Within rev-vdW-DF2, In₃Se (R3̄m, #166) is found to have a density of electronic states g(E) within roughly 0.2 eV on either side of the Fermi level of 0.376 states/eV per atom and an average electron speed at the Fermi level of 9.284 10⁵ m/s.

Within DFT-LDA, a neutral missing Al atom (VAl) (site 1 of 6) in GaAl₆P₃As₄ (Imm2, #44) (supercell size: 28 atoms, reference: pure elements) (remark: doubtful: it includes the strain energy of another functional's geometry) is found to have an energy of formation of 4.20 eV.

Within HSE, tetragonal PdO is found to have a theoretical largest Eg near the Fermi energy of 0.955 eV and a theoretical energy gap between occupied and unoccupied states of 0.955 eV. As measured, it has an optical gap of 0.6 eV (298 K, diffuse reflectance).

EuRu2P2 (I4/mmm) was studied in HSE, where its density of electronic states g(E) within roughly 0.4 eV on either side of the Fermi level equals 0.277 states/eV per atom, its electron spin polarization in an energy window around EF equals 18.41 % and its maximum local spin moment equals 6.898 μB.

Within HSE, a substitutional Cu impurity at the Cr site (CuCr) in Cr₂Ir (Fd3̄m, #227) (1 in every 16 substituted) (remark: doubtful: it includes the strain energy of another functional's geometry) is found to have an energy of substitution of 0.64 eV.

Within r²SCAN, a neutral Ta vacancy (next to 2 Ir and 6 Mo) in Ta4Mo3Ir (Pmmm) (32-atom cell) is found to have an average outward displacement of the defect's nearest neighbors of -0.016 Å and a largest displacement of a host atom of 0.071 Å.

Within HSE12, Ni₆SnGeSe₈ (Imm2, #44) is found to have a density of electronic states g(E) within roughly 0.4 eV on either side of the Fermi level of 0.513 states/eV per atom.

Within GGA-PBEsol, CsLiCdO₂ (P1̄, #2) (remark: doubtful: it relaxed to a cell whose proportions differ from the given one's by over 8%) is found to have an average electron effective mass of 0.33 m_e.

Within GGA-PBEsol, Cu2CdSiSe3Te (Cm) (remark: without LO-TO splitting) is found to have an ω_max(Γ) of 390 cm-1.

W3Ga (Pm-3n) was studied in DFT-LDA (remark: doubtful: it includes the strain energy of another functional's geometry), where its formation enthalpy equals 0.03 eV/atom.

YScSb₂ (R3̄m, #166) was studied in HSE, where its density of electronic states g(E) within roughly 0.4 eV on either side of the Fermi level equals 0.115 states/eV per atom.

Within r²SCAN, a substitutional W impurity at the In site (WIn) in thortveitite-type In₂Si₂O₇ (1 in every 6 substituted) is found to have a net μ_spin per cell of 3 μB.

Within rev-vdW-DF2, a neutral missing S atom (VS) in Na₂Nb₂Se₃S (P3m1, #156) (supercell of 32 atoms) is found to have a theoretical largest Eg near the Fermi energy of 0.342 eV and a theoretical energy gap between occupied and unoccupied states of 0.342 eV.

Hf₂GaC (P6₃/mmc, #194) was studied in r²SCAN+SOC, where its density of electronic states g(E) within roughly 0.4 eV on either side of the Fermi level equals 0.285 states/eV per atom.

Within optB88-vdW, a (110)-oriented TiPtCuAl surface (F4̄3m, #216) (8.6 Å thick layer) is found to have a theoretical bandgap of 0.00 eV.

A neutral Cs vacancy in Cs2AgIrCl6 (Fm-3m) (30-atom cell) was studied in vdW-DF, where its net μ_spin per cell equals 0.999 μB and its maximum local spin moment equals 0.260 μB.

Within B3PW91, a neutral missing Nb atom (VNb) (site 2 of 2) in MgZrNb₂O₈ (P2, #3) (supercell of 48 atoms) (remark: doubtful) is found to have a theoretical largest Eg near the Fermi energy of 2.421 eV, a theoretical energy gap between occupied and unoccupied states of 2.421 eV, a net μ_spin per cell of 3 μB and a maximum local spin moment of 1.146 μB.

Within WC, an atomically thin sheet of CaPb₂Br₆ is found to have an E_vac − E_CBM of 3.89 eV.

Within r²SCAN, SrNi₂V₂O₈ (R3̄, #148) is found to have a maximum local spin moment of 1.622 μB.

Within PET-OMat-S (machine-learned potential), neutral Au on the In site (AuIn) (site 2 of 2) in Au₁₂AgIn₃ (Amm2, #38) (supercell size: 32 atoms, reference: pure elements) is found to have an energy of formation of 0.54 eV.

Within r²SCAN, a (112̄0)-oriented MnNiSn surface (P6₃/mmc, #194) (4.3 Å thick layer) is found to have a ⟨dNN⟩ of 2.610 Å, a height difference between the highest and lowest nuclei in the film of 2.836 Å and a shortest interatomic distance d_min of 2.603 Å.

Within PET-OMat-S (machine-learned potential), Ti₃Ir₂NiIn₂Al (Amm2, #38) is found to have a compression modulus of 142 GPa.

Within r²SCAN, a neutral Pb self-interstitial (Pbᵢ) in Mg₄PbP₂As₂ (P4/mmm, #123) (supercell of 36 atoms) is found to have a largest displacement of a host atom of 0.271 Å.

RhPd₈ (I4/mmm, #139) was studied in HSE, where its formation enthalpy equals 0.04 eV/atom.

a (101)-oriented CaWO₄ surface (I4₁/a, #88) (9.5 Å thick layer) was studied in vdW-DF-C09, where its IP equals 5.94 eV.

Within r²SCAN, Ba₂Pt₅Si (I4mm, #107) is found to have a density of electronic states g(E) within roughly 0.4 eV on either side of the Fermi level of 0.333 states/eV per atom.

Within vdW-DF-cx, a (110)-oriented slab of MoIr (slab thickness ca. 10 Å, Miller indices {100} in the underlying cubic lattice, Co substitution at the outermost Ir positions) is found to have a density of electronic states g(E) within roughly 0.2 eV on either side of the Fermi level of 1.091 states/eV per atom and an electron spin polarization in an energy window around EF of -14.66 %.

Within r²SCAN, Pd substituting for Au (site 2 of 2) in Au3O4 (P21/c) (1 in 12) is found to have an energy of substitution of -1.28 eV.

Within sX-LDA, a (010)-oriented SrMgH₄ surface (Cmc2₁, #36) (19.9 Å thick layer) is found to have an E_vac − E_CBM of 2.11 eV.

A substitutional Sc impurity at the Ti site (ScTi) in TiCu₂ (Fd3̄m, #227) (1 in every 8 substituted) was studied in r²SCAN, where its density of electronic states g(E) within roughly 0.4 eV on either side of the Fermi level equals 0.828 states/eV per atom, its electron spin polarization in an energy window around EF equals 19.70 %, its net μ_spin per cell equals 14.13 μB and its maximum local spin moment equals 1.452 μB.

Within r²SCAN+rVV10, a substitutional Ni impurity at the Pd site (NiPd) in Pd₆Cu₂B (Fm3̄m, #225) (1 in every 24 substituted) is found to have an energy of substitution of 0.53 eV.

Within BEEF-vdW, NiC₂N₂S₂ (C2/m, #12) is found to have a maximum local spin moment of 1.350 μB. When NiC2N2S2 (C2/m) is measured, the ordered moment is 1.75 μB (for Ni, 1.5 K, neutron powder diffraction).